Q: What does r2SCAN meta-GGA give for ilmenite-type cadmium metastannate?
A: The compression modulus is 152 GPa.
When CdSnO3 (phase not stated) is measured, the bulk modulus is 185 GPa.

Q: What does HSE06 hybrid DFT give for Ca2SnS3 [P-3m1]?
A: The total magnetic moment per atom is 0.00 Bohr magnetons per atom.

Q: What does anisotropic Eliashberg theory in PBEsol give for copper disulfide [Pnnm]?
A: The Tc obtained by solving the anisotropic Eliashberg equations is 0.5 K.
Experiment gives CuS2 (pyrite, Pa-3) a superconducting temperature of 1.51 K.

Q: What does phonons alone in r²SCAN, at 300 K give for Y2Al2I [P63/mmc]?
A: The electron λ_mfp (300 K, r2SCAN) is 9.6 nm.

Task: estimate the rev-vdW-DF2 result for Ca3Cu2O4Br2 [I4/mmm].
Answer: crystallographic density Dx 4.47 g/cm3, energy above the lowest-energy combination of other phases -1 meV per atom and DOS(EF) 0.14 per eV per atom

Q: What does Boltzmann equation in PET-MAD, on a structure that the potential relaxed and DFT didn't give for orthorhombic calcium chloride [Pnnm] (temperature: 300)?
A: The mean lattice thermal conductivity κL at room temperature (BTE, machine learning potential) is 2.07 W/mK, the maximum directional lattice thermal conductivity κ_lat at room temperature (BTE with MLIP force constants) is 2.24 W/mK, the Boltzmann-transport lattice thermal conductivity κl along the poorest-conducting direction at room temperature from a machine-learned force field is 1.82 W/mK, the MLIP-based Boltzmann-transport lattice thermal conductivity anisotropy (highest/lowest direction) at room temperature is 1.23, the directionally averaged lattice thermal conductivity κL of the isotopically pure crystal at room temperature from the phonon BTE with an ML potential is 2.09 W/mK and the mean relative phonon linewidth at room temperature (BTE, machine-learning potential) is 4.2 %.
In the lab, it shows a thermal conductivity of 0.04 W/(cm K).

Task: estimate the r2SCAN meta-GGA result for Ba4O3(O2) [Pm].
Answer: static εr 23.6

Task: estimate the r²SCAN+rVV10 result for NdNiSb [P63/mmc].
Answer: crystallographic density Dx 8.03 g/cm3, energy above the lowest-energy combination of other phases 35 meV per atom and DOS(EF) 0.44 per eV per atom

Q: What does r2SCAN meta-GGA give for Ge3P2 [C2/m]?
A: The atomic volume is 24.2 Å³/atom.

Q: What does r2SCAN meta-GGA give for pseudowollastonite-type barium germanate [C2/c]?
A: The formation energy from the elements is -2.50 eV atom⁻¹.

Task: estimate the derived from a sum over the Fermi surface (r²SCAN on LDA's structure, without spin-orbit coupling) result for CuTh2Te6 [Pm].
Answer: maximum-to-median ratio of the three principal plasma frequencies 22.1

Q: What does r2SCAN meta-GGA give for RbPd4Si4 [I4/m]?
A: The solar absorptivity of a planar surface is 57 %, the LSPR quality factor −ε′/ε″ (λ = 633 nm) is 0.00, the power reflection coefficient at 633 nm is 45 %, the daylight transmittance at a film thickness of 10 nm is 23 %, the polarised reflectance contrast ΔR at 633 nm is 8 points and the average interband ε2 from 800 to 2500 nm is 2.7.

Task: estimate the PBEsol, fully quasi-harmonic result for YThSbP [R3m].
Answer: average linear CTE at room temperature from full quasi-harmonic PBEsol calculations 8.5 ppm/°C

Task: estimate the r2SCAN meta-GGA result for CaCdPI [P63mc] (gap: HSE06, wavelength: 589, thickness: 500).
Answer: calculated Kane energy at the minimum direct band gap 5.87 eV

Task: estimate the r²SCAN+rVV10 result for Ba2MgP2 [Ibam].
Answer: calculated band gap Eg 0.87 eV

Task: estimate the r²SCAN+rVV10 result for Lu2AgBiTe2 [P-3m1].
Answer: formation energy from the elements -0.93 eV atom⁻¹

Q: What does r²SCAN, averaged at 300 K give for Bi12ThO20 [I23]?
A: The average hole effective mass is 1.62 m_0.

Q: What does HSE06 hybrid DFT give for KCl2F [P-6m2]?
A: The static εr is 17.6.

Task: estimate the r2SCAN meta-GGA result for Li2CrP2 [P63/mmc].
Answer: calculated band gap Eg 0.00 eV

Q: What does r2SCAN meta-GGA give for BaNb2O5 [Pmma]?
A: The formation energy from the elements is -2.99 eV atom⁻¹.

Task: estimate the r²SCAN+rVV10 result for boron monosulfide [C2/m].
Answer: conduction-band density of states effective mass 1.95 m_0, m*e along the lightest axis 0.38 m_0, heaviest principal electron mass 3.94 m_0, energy separation to the next conduction band at the CBM 0.49 eV, hole DOS mass 2.52 m_0 and mh* along the lightest direction 0.92 m_0
In the lab, BS (R-3m) shows a hole mass of 0.93 m_e (in the basal plane, 295 K, micro-ARPES).

Task: estimate the r²SCAN, for one domain at 0 K result for La2NSeF [P3m1].
Answer: abs(d33) 3.2 pC/N

Task: estimate the r²SCAN+D3 result for (HF)2(NF3) [Cm].
Answer: formation energy from the elements -1.08 eV atom⁻¹

Task: estimate the r2SCAN meta-GGA result for Ba3O2Te [I4/mmm].
Answer: total magnetic moment per atom 0.00 Bohr magnetons per atom

Q: What does r²SCAN+rVV10 give for Rb4Ga4SiBr12 [P1]?
A: The total magnetic moment per atom is 0.00 Bohr magnetons per atom.

Q: What does r2SCAN meta-GGA give for K2Ge [I4/mcm] (no spin)?
A: The crystallographic density Dx is 2.19 g/cm3, the atomization energy per atom is 1.78 eV atom⁻¹ and the DOS(EF) is 0.402 per eV per atom.

Task: estimate the DD-RSH-CAM with spin-orbit coupling result for CaZnPF [P4/nmm].
Answer: calculated band gap Eg 2.55 eV

Q: What does r2SCAN meta-GGA give for Ti3Nb3HgIn [Pmm2]?
A: The atomic volume is 18.3 Å³/atom.

Task: estimate the PET-MAD, in a cluster expansion on structures that the potential relaxed and DFT didn't result for KAlSi [P4/nmm] (pair: Al Si).
Answer: proportion of antisites at 1000 K predicted by a cluster expansion of machine learning interatomic potential energies 0.0 % and energy of ordering from the cluster expansion of a machine-learned force field 195 meV per atom

Task: estimate the an independent-particle absorption spectrum (r²SCAN+rVV10, shifted to HSE06's gap) result for PtRhSBr5 [P-1] (gap: HSE06, wavelength: 589, thickness: 500).
Answer: calculated absorption onset relative to the band gap 0.17 eV, difference in optical absorption threshold between polarizations 0.15 eV, optical absorption coefficient α at 589 nm 2.63 per μm, theoretical maximum solar cell efficiency for a film 500 nm thick 21.1 %, n(589 nm) 3.42 and Δn at 589 nm 0.532

Q: What does r2SCAN meta-GGA give for La4AuSbO4 [P4/mmm]?
A: The total magnetic moment per atom is 0.00 Bohr magnetons per atom.

Task: estimate the r2SCAN meta-GGA result for CsLiF2 [C2/c].
Answer: total magnetic moment per atom 0.00 Bohr magnetons per atom